DFT results

ordered Sn<sub>0.25</sub>Si<sub>0.75</sub>Te (R3m) was studied in r²SCAN+rVV10, where its shear modulus G equals 27 GPa and its Young's modulus equals 64 GPa.
Within r2SCAN meta-GGA, the Mn-Rh compound Mn<sub>8</sub>Rh (I4/mmm) is found to have a shear modulus G of 51 GPa and a Young's modulus of 129 GPa.
AlGeAs (R3m) was studied in r2SCAN meta-GGA, where its shear modulus G equals 47 GPa and its Young's modulus equals 116 GPa.
L12 Pt<sub>3</sub>Pb (Pm-3m) was studied in DFT (PBEsol), where its shear modulus G equals 51 GPa and its Young's modulus equals 141 GPa.
Within r2SCAN meta-GGA, the potassium cadmium oxide K<sub>4</sub>CdO<sub>3</sub> (Cc) is found to have a shear modulus G of 9 GPa and a Young's modulus of 25 GPa.
Within r2SCAN meta-GGA, D023 ZrAl3 (I4/mmm) is found to have a shear modulus G of 92 GPa and a Young's modulus of 215 GPa. When it is measured, the Young's modulus is 200 GPa (295 K, Berkovich nanoindentation).
Sr2Nb2O7 (C2/m) was studied in r2SCAN meta-GGA, where its shear modulus G equals 22 GPa and its Young's modulus equals 60 GPa.
Within r2SCAN meta-GGA, the hafnium tin oxide Hf<sub>6</sub>Sn<sub>2</sub>O (P4/mnc) is found to have a shear modulus G of 41 GPa and a Young's modulus of 113 GPa.